Calculated properties

With PET-OMAD-S (machine-learned potential), we obtain for Ta3As5 [No. 47] an average volume per atom of 16.6 A^3/atom.
With DFT-r2SCAN, we obtain for AlB2-type TiB2 [P6/mmm] (-3% biaxial strain in the (11-20) plane) (remark: without LO-TO splitting) a top zone-centre optical mode of 973 cm-1.
Calculations on Mo2SSeTe2 [No. 156] with HSE06@PBE yield a computed band gap of 0.85 eV.
With HSE06@PBE, we obtain for a nanosheet of SnSSe (+2.25% in-plane uniaxial strain perpendicular to the shortest lattice vector, other dimensions fixed) a computed band gap of 1.40 eV.
Calculations on α-NaOH (uniaxial [100] strain of -1.5%, laterally clamped) with WC (remark: doubtful) yield an orientationally averaged effective hole mass (harmonic average) of 2.190 mₑ.
With GFN1-xTB (tight binding), we obtain for Ti5SnC6 [No. 12] an average volume per atom of 9.5 A^3/atom.
With PET-OMAD-S (machine-learned potential), we obtain for YInGa2O6 [No. 164] (-1.5% isotropic strain within the (0001) plane) an energy relative to the unstrained structure of 4.253 meV per atom and an average in-plane normal stress (+ tensile, − compressive) of -3.931 GPa.
With DFT (LDA), we obtain for La2TiMnO6 [No. 225] a magnetization M of 0.10 Bohr magnetons per atom.
With DFT-PBE, we obtain for cubic CdS [No. 216] (-3% isotropic strain within the (111) plane) a computed minimum direct band gap of 0.962 eV. In the lab, unstrained CdS (sphalerite, F-43m) shows a band gap of 2.42 eV (298 K).
With MACE-MPA-0 (machine-learned potential), we obtain for RbLiO [No. 194] an arithmetic mean of the Voigt and Reuss shear moduli of 29.60 GPa, a Young's modulus E in the Hill approximation of 73.39 GPa, a C11 of 95.93 GPa, a C12 of 30.57 GPa, a C13 of 20.61 GPa and a C33 of 88.99 GPa.
Calculations on RuPdSi4 [No. 166] (+0.5% isotropic strain within the (0001) plane) with MACE-MPA-0 (machine-learned potential) (remark: doubtful: it relaxed to a cell whose proportions differ from the given one's by over 8%) yield an average volume per atom of 15.9 A^3/atom.
Calculations on Ba2ZrTiO6 [No. 225] with LDA+U+SOC yield a computed minimum direct band gap of 2.695 eV.
With DFT-PBE, we obtain for Sc2YN3 [No. 164] a ΔHf of -1.81 eV per atom.
With PBE+U, we obtain for γ-HMnO2 [No. 14] (under 4 GPa pressure) a magnetization M of 0.00 Bohr magnetons per atom.
With DFT-PBEsol, we obtain for Y2GaAlN4 [No. 8] an a-axis length of 12.44 Å, a b of 3.488 Å, a c-axis lattice parameter of 6.049 Å, a mass per unit volume of 4.784 g/cm3, a mean NN distance of 1.988 Å and a conventional unit cell angle β of 119.1 deg.
With PW91, we obtain for MgZnO2 [No. 5] a ΔHf of -2.12 eV per atom.
With PET-OMat-S (machine-learned potential), we obtain for purple plague (AuAl2) [No. 225] (-1.5% axial strain in the [001] direction) an average volume per atom of 18.5 A^3/atom. When unstrained AuAl2 (Fm-3m) is measured, the volume is 18.00 Å³/atom (diffraction).
With Stillinger-Weber (force field), we obtain for HgZnSSe [No. 160] (under 2 GPa pressure) an average volume per atom of 23.1 A^3/atom.
With PBE+D3(BJ), we obtain for WMoS3Se [No. 156] (-1.5% isotropic strain within the (0001) plane) an energy relative to the unstrained structure of 7.443 meV per atom and an average in-plane normal stress (+ tensile, − compressive) of -4.383 GPa.
With AM05, we obtain for rutile SnO2 [P42/mnm] an electron effective mass of 0.14 mₑ. In experiments on it, the electron mass is 0.3 m_e (density-of-states).
Calculations on InAlO3 [No. 161] (uniaxial [1-100] strain of +1.5%, laterally clamped) with HSE06@PBE yield a computed minimum direct band gap of 3.928 eV.
With r2SCANh, we obtain for Zr3TiO8 [I-42m] (+1.5% biaxial strain in the (001) plane) a computed band gap of 4.64 eV.
Calculations on 1H-CaAlSi with PW91 yield a DOS within ~0.2 eV of EF of 0.352 states/eV per atom and a Fermi velocity averaged over the Fermi surface of 6.428 10⁵ m/s.
Calculations on alpha-quartz SiO2 [P3221] with DFT-PBEsol (remark: doubtful: it includes the strain energy of another functional's geometry) yield a ΔHf of -2.77 eV per atom. Experiment gives it a formation enthalpy of -910.6 kJ/mol, or -3.146 eV/atom (298.15 K, CODATA key value).